Calculations on BiSnO2Cl in I4mm, No. 107 with r2SCAN+rVV10 yield a bulk elastic modulus of 49 GPa.

With BEEF-vdW, we obtain for HoPdGa4 in Cmcm, No. 63 (remark: 4f moments left out) a total magnetic moment per atom of 0.00 μ_B/atom.

Calculations on the (011) surface of Y12Sn5S28 in P1 with r2SCAN+rVV10 yield a γ_surf of 0.70 J/m².

Calculations on hafnium(IV) silicate (HfSiO4) in I41/amd, No. 141 with PBE0 yield a volume of 10.8 Å^3/atom. In the lab, HfSiO4 (I41/amd) shows a volume of 10.73 Å³/atom (diffraction).

With HSE06, we obtain for layered perovskite strontium pyroniobate in Cmc21, No. 36 a theoretical smallest direct gap of 4.41 eV. Measurements on it find a band gap of 3.9 eV (layered perovskite).

Calculations on Y20CrSi11 in Amm2, No. 38 with r2SCAN yield a volume of 25.0 Å^3/atom.

Calculations on CaNdTe2 in P4/mmm, No. 123 with r2SCAN+rVV10 (remark: 99% if the elements aren't told apart) yield a largest {hkl} Wulff area fraction of 67 %.

With HSE06, we obtain for CdZn23Ga24O24N24 in Cm, No. 8 a theoretical energy gap including spin-orbit interaction of 1.70 eV.

With r2SCAN+rVV10, we obtain for Li5Sn2Bi in P-3m1 a density ρ of 4.79 g cm⁻³, a ΔE vs. competing phases of 72 meV atom⁻¹, a cohesive energy of the solid of 2.61 eV per atom and a density of states at the Fermi energy of 0.11 per eV per atom.

With RPBE, we obtain for MgAlSi in Pnma (remark: −0.63 eV and −0.37 eV on other faces) a DFT-RPBE adsorption energy E_ads of N of -0.91 eV.

Calculations on CaPb in P4/mmm, No. 123 (NM calculation) with r2SCAN+rVV10 yield a density ρ of 7.11 g cm⁻³, a cohesive energy of the solid of 3.32 eV per atom and a density of states at the Fermi energy of 0.322 per eV per atom.

With RPBE, we obtain for the (11-22) face of Pd6S in P-31c, No. 163 a γ_surf of 0.80 J/m².